## orthorhombic BaAu2SnS4 in C2221, orthorhombic, substitutional bismuth on the tin site, 1 of 4 replaced
r2SCAN results
cell parameter a: 6.731 Å
cell parameter along the b axis: 11.14 Å
c: 11.18 Å
⟨d⟩ from the doped site to its 4 NNs: 2.666 Å
change in average atomic volume: 0.332 %

## trigonal ordered Sc0.375In0.375Al0.25N in P3m1, trigonal, neutral oxygen at an interstitial site, 32-atom simulation cell
DSH results
computed width of the largest electronic gap close to E_F: 2.967 eV
computed energy of the lowest unoccupied state relative to the highest occupied state: 2.967 eV

## monoclinic Pt2Cu3 in C2/m, monoclinic, substitutional cobalt on the platinum site, 1 of 12 replaced
PBEsol results
substitutional energy: 0.69 eV

## cubic Ti2MoCo in Fm-3m, cubic, substitutional hafnium on the titanium site, 1 of 16 replaced
PBEsol results
electronic DOS in a window of about ±0.4 eV centered on the Fermi energy: 0.916 states/eV per atom

## orthorhombic P2S3 in Pmn21, orthorhombic, nanosheet, 4L
HSE12s results
computed minimum direct band gap: 3.461 eV

## YTe2 in P4/nmm, (100) surface, 11.0 Å film
r2SCAN results
remark: doubtful
electronic DOS in a window of about ±0.2 eV centered on the Fermi energy: 0.418 states/eV per atom

## rutile-type IrO2, substitutional lutetium on the iridium site, 1 of 8 replaced
BLYP results
substitutional energy: -6.06 eV

## orthorhombic VCo5 in Cmmm, orthorhombic
MEAM (force field) results
minimum optical phonon frequency ω_min at the Γ point (imaginary modes negative): 155.3 1/cm

## tetragonal MoPtNi2(100) in I-4m2, tetragonal, film 7.3 angstroms in thickness
r2SCAN results
surface energy per unit area: 2.72 J/m^2

## orthorhombic TeSe(010) in P212121, orthorhombic, film 6.6 angstroms in thickness
PBEsol+D3(BJ) results
remark: doubtful: it includes the strain energy of another functional's geometry
surface energy per unit area: 0.54 J/m^2

## monoclinic Pd2NiF8(100) in C2/m, monoclinic, film 4.5 angstroms in thickness
HSE06 results
remark: not the ground state
work function: 8.12 eV

## tetragonal YbPb in P4/mmm, tetragonal
PBEsol results
cell volume per atom: 27.4 A^3/atom
observed: volume = 28.72 Å³/atom (diffraction)